Bi₂O₆Sr [P6₃/mcm] was studied in PET-OMat-S (machine-learned potential), where its average volume per atom equals 17.0 A^3/atom. As measured, Bi2O6Sr (P-31m) has a volume of 15.77 Å³/atom (diffraction).
Within r2SCAN, Mg₄Sr [I4/m] is found to have an average volume per atom of 28.1 A^3/atom. As measured, Mg4Sr (P63/mmc) has a volume of 30.15 Å³/atom (diffraction).
Within PET-OMAD-S (machine-learned potential), CdCl₆IrK [C2] is found to have an average volume per atom of 27.6 A^3/atom.
IrLaSb [P6̄2m] was studied in r2SCAN, where its average volume per atom equals 23.2 A^3/atom.